Simulation summary

| Crystal | Space group | Method | Bulk modulus [GPa] | experimental value |
|---|---|---|---|---|
| MgS3Zn2 | Imm2 | r2SCAN+rVV10 | 74 | - |
| Zr2TiSi2 | P4/mbm | r2SCAN | 140 | - |
| Hf2SnN MAX phase | P63/mmc | LDA | 173 | - |
| Hg2STe3Zn2 | C2 | r2SCAN+rVV10 | 52 | - |
| Fe3Ge2In | P6/mmm | r2SCAN | 117 | - |
| Pd3Zn4 | R-3 | r2SCAN | 147 | - |
| tellurium disulfide | R-3m | r2SCAN+rVV10 | 32 | - |
| MgSTeZn | P3m1 | r2SCAN+rVV10 | 54 | - |
| kesterite Ag2GeS4Zn | I-4 | r2SCAN | 66 | - |
| In4NiSr | Cmcm | r2SCAN | 56 | - |
| antiperovskite OPbSr3 | Pm-3m | r2SCAN | 47 | - |
| Al2S3 | R-3c | r2SCAN | 106 | - |
| Ag2Li2Sr | P4/mmm | PBEsol | 32 | - |
| BeGeP2 | I-42d | r2SCAN+rVV10 | 93 | - |
| As2Sn2Te5 | P-3m1 | r2SCAN+rVV10 | 40 | - |
| TiNb5C5 | Cm | r2SCAN | 246 | - |
| AsScTe | Pnma | r2SCAN+rVV10 | 77 | - |
| Cu4Pd | Cmmm | r2SCAN | 168 | - |
| Cu2PS4 | I-4 | r2SCAN | 52 | - |
| rhombohedral bismuth triselenide | - | r2SCAN+D4 | 31 | bulk modulus = 53 GPa (rhombohedral tetradymite, 300 K, high-pressure powder XRD) |
| SSbSc2 | P63/mmc | r2SCAN | 84 | - |
| V3Si2O8 | Cmce | r2SCAN | 188 | - |
| CuHf4N3 | R-3m | r2SCAN+rVV10 | 212 | - |
| CrV2W | Immm | PBEsol | 249 | - |
| NiTe2V | P-3m1 | r2SCAN+rVV10 | 65 | - |
| La2Mo3O12 | C2/c | r2SCAN+U | 59 | - |
| Ca4Cu | C2/m | r2SCAN | 21 | - |
| PrLuO3 | Pnma | r2SCAN+rVV10 | 162 | - |
| HgZn2S3 | Cmc21 | r2SCAN+rVV10 | 74 | - |
| 3R-MoTe2 | R3m | r2SCAN+rVV10 | 39 | MoTe2 (P63/mmc): bulk modulus = 39.41 GPa (powder, synchrotron X-ray diffraction in a diamond anvil cell) |
| Ba2Ge3Pt | Fmmm | r2SCAN | 56 | - |
| Ac2Hg2Sn3 | C2/m | r2SCAN | 56 | - |